Calculated properties

With r2SCAN0, we obtain for cotunnite-type lead dibromide a calculated bandgap of 4.99 eV. When it is measured, the band gap is 4.23 eV (from exciton spectrum).
With r2SCAN+D4, we obtain for GaCl₃ (gallium chloride) (space group C2/m, No. 12) a unit cell dimension a of 12.012 Å, a b of 6.809 Å, a unit-cell parameter c of 7.019 Å and a crystallographic angle β of 125.84 °.
Calculations on Co₃Nb (space group P6₃mc, No. 186) with vdW-DF3-opt2 yield a formation energy of -0.12 eV/atom. As measured, Co3Nb (phase not stated) has a formation enthalpy of -14.1 kcal/mol, or -0.153 eV/atom (298 K).
Calculations on lawrencite (iron dichloride) with HSEsol (remark: of the electrons alone, at long wavelengths) yield an optical refractive index of 1.79 and a birefringence of 0.248. Experiment gives it a refractive index of 1.567 (lawrencite, at 589 nm).
With vdW-DF-cx, we obtain for YbTe (ytterbium(II) telluride) (space group Fm3̄m, No. 225) a c33 of 124 GPa, a c44 of 19.7 GPa and a c66 of 19.7 GPa.
Calculations on BiTeI (bismuth tellurium iodide) (space group P3m1, No. 156) with PBE+D3 yield a cell volume per atom of 37.2 Å³ per atom.
Calculations on tetragonal cerium dicarbide with r2SCAN+D4 yield a unit cell dimension a of 3.797 Å and a unit-cell parameter c of 6.375 Å. In the lab, CeC2 (I4/mmm) shows a = 3.881, c = 6.487 Å (C11_a).
With DFT (r2SCAN), we obtain for Sr₂AlNbO₆ (strontium aluminum niobate) (space group Fm3̄m, No. 225) a unit cell dimension a of 7.788 Å. Measurements on Sr2AlNbO6 (Fm-3m) find a = 7.779 Å (295 K, X-ray powder diffraction).
Calculations on tetragonal KO2 (space group I4/mmm) with BEEF-vdW yield an O spin moment of 0.33 Bohr magnetons.
With DFT (r2SCAN), we obtain for chalcopyrite-type zinc tin diphosphide a formation energy of -0.28 eV/atom. In the lab, it shows a formation enthalpy of -86.6 kJ/mol.
Calculations on Mg₂Si (dimagnesium silicide) (space group Fm3̄m, No. 225) with PBE0 yield an effective isotropic shear modulus μ of 50.6 GPa, a polycrystalline elastic modulus E of 118 GPa, an orientation-averaged Poisson's ratio of 0.165, a c11 of 128 GPa, a c12 of 24.1 GPa and a c13 of 24.1 GPa. Measurements on it find a shear modulus of 47.6 GPa (single crystal, isotropic average of measured single-crystal elastic constants), a Young's modulus of 120 GPa (antifluorite), a Poisson's ratio of 0.18, a C11 of 121 GPa (single crystal, 298 K, adiabatic) and a C12 of 22 GPa (single crystal, 298 K, adiabatic).
With r2SCAN+D3, we obtain for c-boron nitride a TO(Γ) frequency of 1053 cm-1. Experimentally, BN (F-43m) has a zone-centre TO phonon of 1055 cm⁻¹ (cubic, polycrystal, Raman scattering).
Calculations on orthorhombic Fe₂CuS₃ with HSE06+D3 (remark: D3 may have made this false) yield a Fe spin moment of 3.50 Bohr magnetons. In the lab, Fe2CuS3 (Pnma) shows an ordered moment of 3.2 μB (orthorhombic cubanite, single crystal, for Fe, neutron diffraction).
Calculations on rock-salt CsF (space group Fm-3m) with DFT (r2SCAN) yield a cohesive energy of 3.63 eV/atom. Experiment gives CsF (Fm-3m) a cohesive energy of 169 kcal/mol (six-coordinate structure).
Calculations on orthorhombic osmium diboride with r2SCAN+rVV10 yield a unit cell dimension a of 2.870 Å, a b of 4.676 Å and a unit-cell parameter c of 4.071 Å. In experiments on it, a = 4.684, b = 2.871, c = 4.075 Å (on the paper's own axes).
Calculations on Mo₂Hf (space group Fd3̄m, No. 227) with r2SCAN+D3 yield a cell volume per atom of 17.7 Å³ per atom. Experiment gives Mo2Hf (Fd-3m) a volume of 17.93 Å³/atom (diffraction).